DFT results

When a 2D sheet of CaCl₂ (+1.2% in-plane biaxial strain) is calculated with MACE-MPA-0 (machine-learned potential), the energy relative to the unstrained cell is 1.281 meV/atom and the mean in-plane stress, positive in tension is 0.333 N/m.
We ran DFT (PBE) on Co5Pd3 [P-6m2] (+1% uniaxial strain along [0001]) and found that its volume is 12.8 Å³/atom.
When AgAsO₂ [#99] is calculated with r2SCAN meta-GGA (remark: doubtful), the density of states within about 0.2 eV of the Fermi level is 0.052 states/eV per atom.
When MoSSe [#187] (-1.6% (0001) biaxial strain) is calculated with HSE06@PBE, the computed smallest direct gap is 1.710 eV.
When tiemannite (HgSe) is calculated with r2SCAN meta-GGA, the volume is 29.7 Å³/atom. In the lab, it shows a volume of 27.98 Å³/atom (diffraction).
When Na2PdC2 [P-3m1] is calculated with DFT (PBEsol), the volume is 17.9 Å³/atom.
We ran DFT (PBEsol) on HfSi2O6 [C222] and found that its density is 3.598 g/cm³, its mean distance to the nearest neighbour is 1.657 Å, its lattice constant a is 5.188 Å, its lattice constant b is 9.832 Å, its lattice constant c is 5.983 Å and its mean distance from the Hf site to its 4 nearest neighbours is 1.928 Å.
We ran revPBE on BiGe₂SbTe₅ [#1] (P1 atomic arrangement with 56% mixed pairs) (remark: doubtful: it includes the strain energy of another functional's geometry) and found that its energy relative to the Cm order is -4.925 meV/atom.